First-principles data

DFT-PBE predicts that HfN2Zr (P4/mmm) has an elastic constant C13 of 107.3 GPa, an elastic constant C33 of 558.3 GPa, an elastic constant C44 of 118.9 GPa, a Poisson's ratio (Hill average) of 0.251, a longitudinal speed of sound in a polycrystal of 6.711 km/s and a transverse speed of sound in a polycrystal of 3.871 km/s.
DFT (LDA) predicts that Al7N8Sc (Cm) (+1.5% shear strain between [100] and [001]) (remark: doubtful) has a hole mass (harmonic mean over directions) of 0.802 m_e.
DFT-PBEsol gives MnNi (Amm2) a magnetic moment of 0.0 μB/atom.
rVV10 gives Mo2SeTe3 (P3m1) (-1% uniaxial strain along [0001]) (remark: without LO-TO splitting) a highest zone-center phonon of 296 cm-1.
PET-OMat-S (machine-learned potential) predicts that BrCsI2Sn perovskite (P4/mmm) (-1% uniaxial strain along [100]) has an energy relative to the unstrained cell of 0.584 meV/atom and a uniaxial stress, positive in tension of -0.399 GPa.
DFT (LDA) predicts that an atomically thin sheet of HfSSe (remark: without LO-TO splitting) has a highest zone-center phonon of 314 cm-1.
PBE+D3(BJ) predicts that wurtzite zinc selenide (P63mc) (remark: without LO-TO splitting) has a highest zone-center phonon of 222 cm-1. As measured, ZnSe (zincblende, F-43m) has a highest zone-centre phonon of 207 cm⁻¹ (Raman scattering).
PET-OMat-S (machine-learned potential) gives CsLaTi2Se6 (P-6m2) a lowest optical phonon at the zone centre (negative if imaginary) of -85.65 cm⁻¹.